WC gives ordered Ti0.5Zr0.5N (space group P-6m2) (constrained to the HfZrN2 lattice) a density of states within about 0.2 eV of the Fermi level of 0.319 states/eV per atom.

In experiments on LiBr (Fm-3m), the Poisson's ratio is 0.255 (NaCl structure, polycrystal, 298 K, Voigt-Reuss-Hill average of single-crystal constants, from single-crystal elastic constants), the longitudinal speed of sound is 3.62 km/s (at 298 K), the transverse speed of sound is 2.059 km/s (rock salt, 300 K, Hill average of single-crystal elastic constants, ultrasonic pulse) and the Debye temperature is 246.8 K (rock salt, from elastic constants). DFT-PBEsol predicts that rock-salt lithium bromide (space group Fm-3m) has a Poisson's ratio (Hill average) of 0.230, a longitudinal speed of sound in a polycrystal of 3.862 km/s, a transverse speed of sound in a polycrystal of 2.287 km/s and an elastic Debye temperature of 278.8 K.

Measurements on ZnO (zinc blende, F-43m) at ambient pressure find a band gap of 3.27 eV. HSE06@PBE predicts that ZnO (space group F-43m) (at 9 GPa) has a calculated smallest direct gap of 2.591 eV.

DFT-PBEsol predicts that titanium trialuminide (space group Cmmm) has an electron-phonon coupling constant λ of 0.310 and an electrons' mean free path at 300 K of 10.19 nm.

PBEsol on HSE06 bands + SOC gives ordered ZnS0.5Te0.5 (space group P-4m2) an electron mobility at 300 K (mean over directions) of 526.4 cm²/(V s), an electron mobility at 300 K (in the basal plane) of 503.8 cm²/(V s), an electron mobility at 300 K (along c) of 571.7 cm²/(V s), an electron mobility at 300 K (in the strained plane, on average) of 503.8 cm²/(V s), an electron mobility at 300 K (normal to the strained plane) of 571.7 cm²/(V s) and a hole mobility at 300 K (mean over directions) of 183.8 cm²/(V s).

DFT-PBEsol predicts that H-phase Ti2CS has a formation energy of -1.40 eV per atom.

In the lab, unstrained AlN (P63mc) shows a longitudinal speed of sound of 10400 m/s (single crystal, thickness extensional mode) and a transverse speed of sound of 6.36 km/s. In the lab, unstrained AlN (wurtzite, P63mc) shows a Debye temperature of 950 K (0 K, calorimetric). DFT-PBEsol predicts that wurtzite AlN (space group P63mc) (+3% biaxial strain in the (0001) plane) has a longitudinal speed of sound in a polycrystal of 10.09 km/s, a transverse speed of sound in a polycrystal of 6.013 km/s and an elastic Debye temperature of 893.9 K.

DFT-PBEsol gives B2 W0.5Mo0.5 (space group Pm-3m) a lattice constant a of 3.143 Å, a density of 14.97 g/cm³ and a mean distance to the nearest neighbour of 2.722 Å.

rev-vdW-DF2 predicts that B2AsSb (space group P-4m2) ((100) in-plane biaxial strain of +1%) has an energy relative to the unstrained cell of 2.782 meV/atom and a mean in-plane stress, positive in tension of 2.776 GPa.

DFT-r2SCAN predicts that PdPt3 intermetallic (space group Pm-3m) (remark: doubtful: the average over energy may be far from the value at the Fermi level itself, and can even change the other way) has a density of states within about 0.4 eV of the Fermi level of 1.452 states/eV per atom.

MACE-MPA-0 (machine-learned potential) gives NaAg2 intermetallic (space group Fd-3m) ((001) in-plane biaxial strain of +1.5%) an energy relative to the unstrained cell of 1.709 meV/atom and a mean in-plane stress, positive in tension of 0.810 GPa.

DFT (LDA) gives GaBAsSb (space group R3m) ((0001) in-plane biaxial strain of +0.8%) a volume of 20.1 Å³ per atom.

DFT-PBEsol predicts that Sr2ZnN2 (space group I4/mmm) (remark: without LO-TO splitting) has a highest zone-center phonon of 663 cm⁻¹.

DFT-r2SCAN predicts that ordered Si0.5Ge0.5 (space group Pmma) ((001) in-plane biaxial strain of -1%) has a lattice constant a of 3.882 Å, a lattice constant b of 3.887 Å, a lattice constant c of 5.583 Å, a density of 3.971 g/cm³, a mean distance to the nearest neighbour of 2.374 Å and a shortest distance from Si to its first shell of neighbours of 2.358 Å.

DFT-PBEsol predicts that hexagonal sodium phosphide ((0001) in-plane biaxial strain of +2%) has a calculated smallest direct gap of 0.387 eV.

DFT-PBEsol predicts that lutetium (space group P6_3/mmc) has a density of states within about 0.2 eV of the Fermi level of 1.627 states/eV per atom, a mean Fermi velocity of 3.120 10⁵ m/s, a Drude plasma energy (mean over directions) of 4.400 eV, a Drude plasma energy (in the basal plane) of 3.729 eV, a Drude plasma energy (along c) of 5.502 eV and a resistivity times mean free path, ρλ (mean over directions) of 9.409 10⁻¹⁶ Ω m².

DFT-r2SCAN predicts that InCu2Sb (space group P-6m2) has a phonon-limited resistivity at 300 K of 7.9 μΩ cm.

DFT-PBEsol gives InAl2PAs2 (space group I-4m2) (remark: without LO-TO splitting) a highest zone-center phonon of 396 cm⁻¹.

PET-OMAD-S (machine-learned potential) gives Pb3STe2 (space group P-3m1) a volume of 30.7 Å³ per atom.

WC gives sodium hydride (space group Fm-3m) a hole mass (harmonic mean over directions) of 1.412 m_e.

DFT-PBEsol predicts that A15 Nb3Sb has a shear modulus (Hill average) of 89.94 GPa, a Young's modulus (Hill average) of 232.8 GPa, an elastic constant C11 of 338.3 GPa, an elastic constant C12 of 113.8 GPa, an elastic constant C44 of 77.52 GPa and a Poisson's ratio (Hill average) of 0.294.

DFT-PBE gives B2 cesium bromide (under an applied pressure of 8 GPa) an electron effective mass of 0.45 electron masses.

vdW-DF-cx predicts that B4C3 (space group R-3m) has a calculated band gap of 0.90 eV.

In the lab, Mg0.5Zn0.5O (alloy) shows a band gap of 4.5 eV (film). DFT-HSE06 predicts that ordered Mg0.5Zn0.5O (space group P4/mmm) has a calculated band gap of 3.43 eV.